Simulation summary

Task: estimate the MS-PBEl result for Cu2ZrSe3 (space group C2/m) (remark: doubtful: it includes the strain energy of another functional's geometry).
Answer: energy of formation -0.74 eV/atom

Task: estimate the vdW-DF3-opt1 result for MgKPCl6 (space group P312) (under biaxial strain of +2.4% in the (10-10) plane).
Answer: volume 26.8 Å³/atom

Q: What does DFT (LDA) give for Mg2SnRb2Te4 (space group C2/m) (remark: doubtful)?
A: The hole mass (harmonic mean over directions) is 0.677 m_e.

Q: What does DFT (LDA) give for CaSeO4 (space group I-4)?
A: The volume is 25.0 Å³/atom.

Q: What does PET-MAD-S 1.6 (machine-learned potential) give for CsLiCdF6 (space group P312)?
A: The bulk modulus is 24 GPa.

Q: What does DFT-PBEsol give for AlBeSiP3 (space group Cc)?
A: The bulk modulus is 92 GPa.

Q: What does DFT (LDA) give for PbGeS2 (space group R-3m)?
A: The calculated band gap is 0.00 eV.

Q: What does DFT-PBEsol give for Rb3CsTeHI (space group Imm2)?
A: The volume is 41.2 Å³/atom.

Task: estimate the hybrid DFT (HSE06) result for Ti2BiNaO6 (space group P4mm).
Answer: volume 12.9 Å³/atom

Experiment gives unstrained SrO (Fm-3m) a volume of 17.18 Å³/atom (diffraction).
Task: estimate the DFT (r2SCAN) result for NaCl-type SrO (under biaxial strain of -1.6% in the (001) plane).
Answer: volume 16.8 Å³/atom

Task: estimate the hybrid DFT (HSE06) result for GaCu2CaSi (space group I4mm).
Answer: lowest optical phonon at the zone centre (negative if imaginary) 70.99 cm⁻¹

Task: estimate the hybrid DFT (HSE06) result for AlLiIrZr (space group F-43m).
Answer: energy of formation -0.84 eV/atom

Task: estimate the DFT (r2SCAN) result for Al2Sr3As3P (space group C2).
Answer: mean distance from P to its 2 nearest neighbours 2.390 Å and mean distance from As to its 2 nearest neighbours 2.502 Å

In the lab, TaBiO4 (P-1) shows a band gap of 2.77 eV (powder, UV-visible diffuse reflectance).
Q: What does DD-PBE0 give for TaBiO4 (space group I4_1/amd)?
A: The calculated band gap is 4.37 eV.

Task: estimate the hybrid DFT (HSE06) result for AgLi2LaP2 (space group P-3m1).
Answer: calculated band gap 0.81 eV

Task: estimate the DFT-PBEsol result for InAgCdCa (space group F-43m).
Answer: volume 21.8 Å³/atom

Task: estimate the rMS-RPBEl result for Tl2VF4 (space group I4/mmm) ((001) plane strained biaxially by +2.4%, remaining dimensions unchanged).
Answer: density of states within about 0.2 eV of the Fermi level 0.264 states/eV per atom, spin polarisation near the Fermi level 94.44 % and largest spin moment on one atom 2.653 μB

Task: estimate the DFT-PBEsol result for ScLuS2F2 (space group Imma) (remark: doubtful).
Answer: static permittivity 20.8

Q: What does r2SCAN+SOC give for AlCuPt2 (space group P4/mmm)?
A: The density of states within about 0.4 eV of the Fermi level is 0.210 states/eV per atom.

Q: What does HISS give for Pd3S2 (space group R32)?
A: The density of states within about 0.2 eV of the Fermi level is 0.278 states/eV per atom.

Task: estimate the GW (G₀W₀@HSE06) result for RbRhSe2 (space group R-3m).
Answer: calculated band gap 1.88 eV

Q: What does DFT (r2SCAN) give for K3ClBr2 (space group P-3m1) (at 1 GPa)?
A: The lowest optical phonon at the zone centre (negative if imaginary) is 65.45 cm⁻¹, the mean electronic relative permittivity is 2.443, the long-wavelength refractive index (mean over directions) is 1.563 and the birefringence (extraordinary less ordinary index) is -0.002.

Q: What does DFT (LDA) give for ZnHf (space group P4/nmm)?
A: The density of states within about 0.2 eV of the Fermi level is 0.697 states/eV per atom and the mean Fermi velocity is 3.413 10⁵ m/s.

Q: What does MACE-MPA-0 (machine-learned potential) give for Al5RhY (space group P4/mmm)?
A: The lowest optical phonon at the zone centre (negative if imaginary) is 148.6 cm⁻¹.